Calculated properties

La₂PdCuSb₄ in P-4m2, no. 115
functional: PET-MAD-S 1.6 (machine-learned potential)
shear modulus (Hill average): 20.76 GPa
Young's modulus (Hill average): 56.19 GPa
elastic constant C11: 104.3 GPa
elastic constant C12: 40.90 GPa
elastic constant C13: 49.59 GPa
elastic constant C33: 86.07 GPa

CrMo₂N₃ in P-3m1, no. 164
functional: MACE-MPA-0 (machine-learned potential)
shear modulus (Hill average): 191.4 GPa
Young's modulus (Hill average): 497.2 GPa
elastic constant C11: 635.6 GPa
elastic constant C12: 277.0 GPa
elastic constant C13: 282.2 GPa
elastic constant C33: 765.3 GPa

strontium hydride in P4₂/mnm, no. 136
functional: PET-MAD-S 1.6 (machine-learned potential)
shear modulus (Hill average): 13.84 GPa
Young's modulus (Hill average): 35.72 GPa
elastic constant C11: 30.95 GPa
elastic constant C12: 27.13 GPa
elastic constant C13: 17.44 GPa
elastic constant C33: 80.33 GPa

CaF2-type AuIn₂
functional: SevenNet-0 (machine-learned potential)
shear modulus (Hill average): 8.59 GPa
Young's modulus (Hill average): 24.28 GPa
elastic constant C11: 59.67 GPa
elastic constant C12: 40.32 GPa
elastic constant C44: 7.94 GPa
Poisson's ratio (Hill average): 0.413

Li3SbS4 in P-43m
functional: PBEsol+D3(BJ)
shear modulus (Hill average): 6.29 GPa
Young's modulus (Hill average): 15.86 GPa
elastic constant C11: 29.46 GPa
elastic constant C12: 1.89 GPa
elastic constant C44: 3.48 GPa

Ta3W2C5 in R-3m
functional: PET-OMat-S (machine-learned potential)
shear modulus (Hill average): 165.2 GPa
Young's modulus (Hill average): 425.1 GPa
elastic constant C11: 549.4 GPa
elastic constant C12: 209.5 GPa
elastic constant C13: 237.9 GPa
elastic constant C33: 513.2 GPa

BeZn₂S₂Se in P3m1, no. 156
functional: PET-OMat-S+D3(BJ) (machine-learned potential)
shear modulus (Hill average): 36.54 GPa
Young's modulus (Hill average): 94.39 GPa
elastic constant C11: 125.5 GPa
elastic constant C12: 48.97 GPa
elastic constant C13: 43.89 GPa
elastic constant C33: 156.7 GPa

cubic perovskite cesium tin fluoride
functional: DFT (LDA)
shear modulus (Hill average): 17.76 GPa
Young's modulus (Hill average): 48.55 GPa
elastic constant C11: 121.4 GPa
elastic constant C12: 30.66 GPa
elastic constant C44: 8.33 GPa

RuCuAl in F-43m
functional: PET-OMat-S (machine-learned potential)
shear modulus (Hill average): 10.28 GPa
Young's modulus (Hill average): 30.16 GPa
elastic constant C11: 157.6 GPa
elastic constant C12: 144.8 GPa
elastic constant C44: 14.15 GPa
Poisson's ratio (Hill average): 0.466

W₆CdSnSe₆ in P-6, no. 174
functional: PET-OMat-S (machine-learned potential)
shear modulus (Hill average): 21.32 GPa
Young's modulus (Hill average): 54.87 GPa
elastic constant C11: 42.54 GPa
elastic constant C12: 21.40 GPa
elastic constant C13: 28.32 GPa
elastic constant C33: 244.9 GPa

GdGa₂AlO₆ in Cm, no. 8
functional: MACE-MPA-0 (machine-learned potential)
shear modulus (Hill average): 51.24 GPa
Young's modulus (Hill average): 135.7 GPa
Poisson's ratio (Hill average): 0.324
longitudinal speed of sound in a polycrystal: 5.889 km/s
transverse speed of sound in a polycrystal: 3.005 km/s
elastic Debye temperature: 434.5 K

HfSiC₂ in P6₃mc, no. 186
functional: PET-OMAD-S (machine-learned potential)
shear modulus (Hill average): 56.16 GPa
Young's modulus (Hill average): 151.3 GPa
elastic constant C11: 270.6 GPa
elastic constant C12: 107.8 GPa
elastic constant C13: 103.0 GPa
elastic constant C33: 320.1 GPa

Ga₆P₄SbAs in Pm, no. 6
functional: GFN1-xTB (tight binding)
shear modulus (Hill average): 33.89 GPa
Young's modulus (Hill average): 86.55 GPa

rock-salt LiBr in Fm-3m
functional: DFT-PBEsol
shear modulus (Hill average): 19.14 GPa
Young's modulus (Hill average): 47.07 GPa
elastic constant C11: 53.04 GPa
elastic constant C12: 17.01 GPa
elastic constant C44: 19.93 GPa
lab value: shear modulus = 15.02 GPa (NaCl structure, polycrystal, 298 K, Voigt-Reuss-Hill average of single-crystal constants, from single-crystal elastic constants), Young's modulus = 37.67 GPa (NaCl structure, polycrystal, 298 K, Voigt-Reuss-Hill average of single-crystal constants, from single-crystal elastic constants), C11 = 39.37 GPa (NaCl structure, single crystal, 298 K, adiabatic, ultrasonic), C12 = 18.7 GPa (300 K), C44 = 19.1 GPa (single crystal, 298 K)

Al₄P₂AsSb in Pm, no. 6
functional: PET-OMat-S+D3(BJ) (machine-learned potential)
shear modulus (Hill average): 35.54 GPa
Young's modulus (Hill average): 91.62 GPa
Poisson's ratio (Hill average): 0.289
Vickers hardness (empirical estimate): 5.366 GPa
longitudinal speed of sound in a polycrystal: 6.006 km/s
transverse speed of sound in a polycrystal: 3.272 km/s

gallium arsenide in P6₃/mmc, no. 194
functional: GFN1-xTB (tight binding)
shear modulus (Hill average): 16.80 GPa
Young's modulus (Hill average): 46.40 GPa
energy relative to the zinc blende structure: 255.4 meV/atom
lab value: GaAs (F-43m): shear modulus = 46.6 GPa, Young's modulus = 117 GPa